First-principles data

Calculations on HgPo in P3121 with r2SCAN yield a cell volume per atom of 34.8 Å3/atom. Experiment gives HgPo (Fm-3m) a volume of 30.52 Å³/atom (diffraction).

Calculations on a Na substitutional on Si in AlCo₂Si₂ in P-3m1 (25% Na) with PBEsol yield a near-Fermi-level density of states (DOS, window half-width ≈ 0.4 eV) of 0.662 states/eV per atom.

Calculations on MoYAs₃ in P2₁/m with r2SCAN yield a theoretical band-gap energy of 0.00 eV.

With HSE06, we obtain for GaHg₂CuSe₄ in I-42m a theoretical largest energy gap near the Fermi level of 0.468 eV and a theoretical electronic gap between occupied and empty levels of 0.468 eV.

Calculations on CsCd2BO3Cl2 in R32 with PBEsol+D3 yield a bulk modulus B0 of 25 GPa.

With PBEsol, we obtain for the Rb₃BAs₂ (110) surface in C2/c (19.5 Å film) an ionization potential (IP) of 2.76 eV.

With mBEEF, we obtain for a neutral missing F atom in Zn₂SrF₆ in P-31m (27-atom cell) a net magnetic moment of the simulation cell (spin only) of 1 μB and a largest local spin magnetic moment μ_spin of 0.147 μB.

Calculations on the neutral Ba self-interstitial in NiBa₃N₂O in P4/mmm (28-atom cell, from the pure elements) with GAM (remark: doubtful: it includes the strain energy of another functional's geometry) yield an energy of formation of 4.72 eV.

Calculations on a neutral Sn vacancy in Ca5Au2Sn in Fmmm (32-atom cell) with HSE06 yield a near-Fermi-level density of states (DOS, window half-width ≈ 0.4 eV) of 0.513 states/eV per atom.

Calculations on a two-dimensional (2D) nanosheet of Ga₆Te₄SeS in Cm (1 layer) with r2SCAN+D3(BJ) yield a theoretical band-gap energy of 1.93 eV.

Calculations on the Zr₅Te₄ (101) surface in I4/m (14.3 Å film) with SG4 yield a near-Fermi-level density of states (DOS, window half-width ≈ 0.2 eV) of 0.799 states/eV per atom.

With PBEsol+D3(BJ), we obtain for a neutral missing Ga atom (next to 4 Al and 8 Ga) in SnAlGa₆ in P4/mmm (32-atom cell, from the pure elements) (remark: doubtful: it includes the strain energy of another functional's geometry) an energy of formation of 0.58 eV.